DFT results

[hybrid DFT (HSE06)] orthorhombic CsNdZnTe3 (space group Cmcm) (remark: 4f levels left out): calculated band-gap energy = 2.00 eV
[hybrid DFT (HSE06)] Mg2GaSbN4 (space group Pmn21): calculated band-gap energy = 2.64 eV
[r2SCAN+rVV10] monoclinic CdC6O4N2H2 (space group P21/c): calculated band-gap energy = 3.05 eV
[DFT (r2SCAN)] monoclinic Ba4Mg (space group C2/m): calculated band-gap energy = 0.00 eV
[DD-RSH-CAM] orthorhombic MgAl2SiN4 (space group Pmn21): calculated band-gap energy = 6.56 eV
[hybrid DFT (HSE06)] rhombohedral Gd2SeBr2 (space group R-3m): calculated band-gap energy = 0.00 eV
[r2SCAN+rVV10] orthorhombic AgZnInSe3 (space group C2221): calculated band-gap energy = 0.67 eV
[HSE06+D3] rhombohedral GaS (space group R3m): calculated band-gap energy = 2.18 eV [experiment: GaS (3-layer polytype, R3m): band gap 2.53 eV (nanostructure, optical)]
[hybrid DFT (HSE06)] GeSi7 (space group P-43m): calculated band-gap energy = 0.94 eV
[DD-r2SCANH with spin-orbit coupling] SrMg2O3 (space group Immm): calculated band-gap energy = 6.62 eV
[DFT (r2SCAN)] rhombohedral Zr3VFe8 (space group R3m): calculated band-gap energy = 0.00 eV
[r2SCAN+rVV10] rhombohedral CdClF (space group R-3m): calculated band-gap energy = 3.62 eV